Computed values

## tetragonal zinc difluoride
r²SCAN+D3 results
volume: 11.4 Å³/atom
expt.: volume 11.55 Å³/atom (diffraction)

## antifluorite dilithium telluride (Fm-3m, No. 225)
r²SCAN0 results
calculated least direct gap: 5.05 eV

## CdI2-type germanium(II) iodide, structure relaxed with r2SCAN+rVV10
LC-ωPBE results
calculated band gap: 6.88 eV
expt.: band gap 2.59 eV (optical measurement)

## AlB2-type ScB2 (P6/mmm)
r²SCAN+D3 results
bulk modulus: 201 GPa
expt.: bulk modulus 196 GPa (powder, high-pressure X-ray diffraction)

## ZrSeS (P3m1, No. 156)
BEEF-vdW results
volume: 26.4 Å³/atom

## C15 ZrCo2 (Fd-3m)
PBE0 results
spin moment of Zr: 0.58 μB
spin moment of Co: 2.04 μB

## Gd5Si3 (P63/mcm)
rev-vdW-DF2 results
volume: 25.1 Å³/atom
expt.: volume 25.19 Å³/atom (diffraction)

## InAlP2 (I-42d)
MS2 results
formation energy: -0.47 eV/atom

## ScCu₂ (I4/mmm, No. 139)
optB88-vdW results
volume: 15.1 Å³/atom

## PtHg (P4/mmm)
r²SCAN+rVV10 results
volume: 17.3 Å³/atom
expt.: volume 16.88 Å³/atom (diffraction)

## BaLa₂In₂Se₇ (Pbam, No. 55), structure relaxed with r2SCAN+rVV10
evGW0 results
calculated least direct gap: 2.02 eV

## K₂Au₂SnS₄ (P-1, No. 2)
SCAN results
volume: 27.3 Å³/atom
expt.: volume 26.85 Å³/atom (diffraction)